* RbNbO$_{3}$ (rubidium niobate) in No. 99: r2SCAN+rVV10 (remark: with most of the surface rearranged) mean surface energy of the equilibrium shape 0.76 J/m², share of the equilibrium shape on its main form of face 64 %, flatness of the equilibrium shape 1.02, sphericity of the equilibrium shape 0.85, formation energy of a 5 nm particle -2.672 eV per atom
* Ba$_{3}$GeO in No. 137: r2SCAN+rVV10 theoretical least direct gap 0.35 eV; vs lab value: Ba3GeO (Pnma): optical gap = 0.58 eV (at an unstated temperature, by diffuse reflectance, on a polycrystal)
* (10$\bar{1}$3)-oriented Sc$_{3}$NiPt$_{2}$ surface in No. 164, without spin polarization: r2SCAN surface energy 1.43 J/m2
* Sr$_{2}$CaAlO$_{4}$F in No. 127: HSEsol theoretical band gap 6.30 eV
* K$_{40}$Cu$_{7}$AsO$_{16}$Se$_{8}$ in No. 1: HSEsol formation energy -1.15 eV/atom
* β-NaFeO2-type magnesium tin nitride, Al$_\text{Sn}$ center: r2SCAN+rVV10, against HSE06's band edges Al's acceptor level above the valence-band top 0.58 eV, defect's deepest level, from the nearer band edge 0.58 eV
* (110)-oriented PrCoGe$_{2}$ surface in No. 63: r2SCAN work function 3.18 eV
* BaCu$_{2}$SnSeS$_{3}$ in No. 40: r2SCAN density 4.75 g/cm³, cohesive energy 4.00 eV/atom
* Ga$_{3}$Te$_{2}$Se in No. 63: r2SCAN+rVV10 density 5.29 g/cm³, cohesive energy 3.29 eV/atom
* HgIn4Se3 in Pmn21: HSE06 theoretical band gap 0.13 eV
* alpha-Ga$_{4}$GeO$_{8}$: DD-RSH-CAM with spin-orbit coupling theoretical band gap 5.90 eV
* Tc3Pt in P63/mmc: r2SCAN formation energy -0.31 eV/atom
* RbTi$_{5}$O$_{8}$ in No. 12: r2SCAN shear modulus 70 GPa, Young's modulus 175 GPa
* ScInO$_{3}$ in No. 161, neutral V$_\text{O}$ center: r2SCAN change of the net moment by a vacancy 0.00 μB
* (10$\bar{1}$1)-oriented KLaTe$_{2}$ surface in No. 166: r2SCAN+rVV10 surface energy 0.56 J/m2
* Mn2Ga3 in P4/m: r2SCAN formation energy -0.18 eV/atom
* Be$_{4}$Al$_{6}$O$_{12}$S in No. 217: r2SCAN volume 11.1 Å³/atom
* (100)-oriented Lu$_{4}$Ge$_{3}$ surface in No. 220: r2SCAN surface energy 1.38 J/m2
* (100)-oriented NaBa$_{2}$SrCaB$_{3}$N$_{6}$ surface in No. 12: r2SCAN surface energy 2.03 J/m2
* (0001)-oriented Ba$_{9}$Ge$_{3}$N$_{10}$ surface in No. 176, different surface termination: r2SCAN (remark: may be polar) surface energy 0.45 J/m2
* (10$\bar{1}$)-oriented Sr$_{9}$Bi$_{2}$Te$_{6}$ surface in No. 14: r2SCAN+rVV10 ionization energy 3.79 eV
* Cs$_{3}$TlNi$_{2}$Te$_{3}$S in No. 4: r2SCAN formation energy -0.71 eV/atom
* Bi2Si4O11 in P42/m: r2SCAN shear modulus 19 GPa, Young's modulus 48 GPa
* TaNiAl in No. 216, neutral V$_\text{Ni}$ center, at the Ni-rich extreme: r2SCAN formation energy 3.48 eV
* La$_{4}$Be$_{2}$Al$_{2}$O$_{11}$ in No. 5: TASK theoretical excess of the least direct gap over the band gap in TASK 0.07 eV
* SrCaBiTaO6 in P21: r2SCAN density 7.14 g/cm³, energy above competing phases 52 meV/atom, cohesive energy 5.89 eV/atom
* U$_{2}$BiSe in No. 166: r2SCAN bulk modulus 60 GPa
* CrTi$_{23}$O$_{48}$ in No. 8: r2SCAN+U shear modulus 66 GPa, Young's modulus 178 GPa
* Ca2Mg3ZnAs2P2 in Pm: r2SCAN volume 21.7 Å³/atom
* rosiaite-type lead metaantimonate: r2SCAN net magnetic moment 0.00 μB/atom
* Nd$_{23}$Al$_{6}$Zr$_{5}$N$_{24}$ in No. 164: r2SCAN bulk modulus 134 GPa
* YNiF5 in C2/c: r2SCAN+U volume 14.3 Å³/atom